DFT results

cubic SrPbCrNbO6 (F-43m) | PBE | magnetic moment per atom 0.30 μ_B/atom
tetrataenite (NiFe), +2% biaxial strain in the (001) plane, other dimensions held | EAM (force field) (remark: without LO-TO splitting) | highest optical phonon frequency at Γ 429 cm⁻¹
hexagonal Hf5Ga3 (P63/mcm) | r²SCAN | cell length a 7.943 Å | c-axis lattice parameter 5.674 Å | density ρ 11.80 g/cc | average nearest-neighbour interatomic distance 2.751 Å | distance from gallium to the closest atom in its first coordination shell 2.725 Å | longest Ga–neighbour distance in the first coordination sphere 3.312 Å [observed: a = 7.96, c = 5.678 Å (powder X-ray diffraction)]
tetragonal Pb3SnSeTe3 (P4/mmm), -1% uniaxial strain along [110] | PBEsol | volume per atom 31.1 Å³/atom
tetragonal Cs2AgScCl6 (P4/mmm) | HSE06 (remark: doubtful: the gap is so narrow that the bands may be crossed or inverted) | calculated minimum direct band gap 1.598 eV
orthorhombic Si2GeSn (Pmm2), +3% biaxial strain in the (001) plane | GFN1-xTB (tight binding) | volume per atom 25.2 Å³/atom
orthorhombic MgRuO3 (Pnma) | MACE-MPA-0 (machine-learned potential) | E_f -1.72 eV atom⁻¹
tetragonal Ba2SrPBi (P4/mmm) | PBE | volume per atom 39.3 Å³/atom
wurtzite CdS (P63mc) | r2SCAN+D3(BJ)-ATM | total (electronic + ionic) dielectric constant 8.8 [observed: static permittivity = 9.53 (300 K, for longitudinal acoustic mode)]
orthorhombic Mg3Cd3Sn2O8 (Pmm2) | PBE | calculated band gap 0.00 eV
wurtzite AlN (P63mc), +1% biaxial strain in the (0001) plane | MEAM (force field) | strain-induced change in total energy 2.256 meV atom⁻¹ | mean in-plane stress (negative in compression) 3.380 GPa
hexagonal B2NP (P-6m2) | rVV10 | B0 87 GPa
hexagonal Mo2SeTe3 (P-6m2) | rev-vdW-DF2 | hole effective mass mh* harmonically averaged over directions 1.483 mₑ
monoclinic Ba3CaCo2O6 (Cm) | PBE+U | maximum local spin moment 2.550 Bohr magnetons
Ge2COS (Cc) | MACE-MPA-0 (machine-learned potential) | lowest zone-center optical phonon frequency (negative if imaginary) 92.02 cm⁻¹
TiNiAl2 (I4/mmm), +4.5% uniaxial strain along [001], other dimensions held | PBE (remark: without LO-TO splitting) | highest optical phonon frequency at Γ 329 cm⁻¹
trigonal InBN2 (P3m1) | MS2 | electronic DOS in a window of about ±0.2 eV centered on the Fermi energy 0.551 states/eV per atom | mean magnitude of the group velocity on the Fermi surface 3.148 10⁵ m/s
moissanite-6H (SiC) | PBEsol | hole effective mass mh* harmonically averaged over directions 0.623 mₑ [observed: hole mass = 1 m_e (6H, single overall value)]
tetragonal W4NS (I-4m2) | PBE | E_f 0.45 eV atom⁻¹
trigonal TiSiC2 (P3m1), +2.4% biaxial strain in the (0001) plane, other dimensions held | GLLB-SC (remark: doubtful) | me* 0.41 mₑ
orthorhombic ZrTiSi2 (Pmn21), +2% biaxial strain in the (010) plane | r²SCAN | electronic DOS in a window of about ±0.2 eV centered on the Fermi energy 0.281 states/eV per atom
hexagonal Ti3Ir3GeSi2 (P-6) | MACE-MPA-0 (machine-learned potential) | volume per atom 14.8 Å³/atom
rhombohedral AuYTe2 (R3m) | PW91 | volume per atom 36.4 Å³/atom
trigonal Mo2SSe3 (P3m1), +1% biaxial strain in the (0001) plane | LDA | hole effective mass mh* harmonically averaged over directions 0.867 mₑ | strain-induced change in total energy 2.984 meV atom⁻¹ | mean in-plane stress (negative in compression) 2.459 GPa
Hg5MnSe2Te4 (Cm) | MACE-MPA-0 (machine-learned potential) | G_Hill 12.71 GPa | E_VRH 34.20 GPa
tetragonal GeSiO4 (I-4), -2% biaxial strain in the (001) plane | rigid-ion Morse (force field) | volume per atom 18.5 Å³/atom
trigonal Te (P3121), at 1.5 GPa | PBE+D3(BJ) | volume per atom 30.5 Å³/atom [observed: Te (P3121) at ambient pressure: volume = 33.99 Å³/atom (diffraction)]
orthorhombic LiFeVO4 (Cmcm) | PBE+U | E_f -2.22 eV atom⁻¹
CuAu-ordered InGaSb2 (P-4m2) | PBEsol | relative energy vs. the Cm polymorph -82.97 meV atom⁻¹
rhombohedral Li2VNbS6 (R3) | SevenNet-l3i5 (machine-learned potential) | E_f -0.83 eV atom⁻¹
trigonal Mo2S3Te (P3m1), -1.5% biaxial strain in the (0001) plane | PBE+D3(BJ) | calculated band gap 0.46 eV
cubic Ba2AgSb (Fm-3m), -0.5% biaxial strain in the (110) plane | PBE | volume per atom 36.1 Å³/atom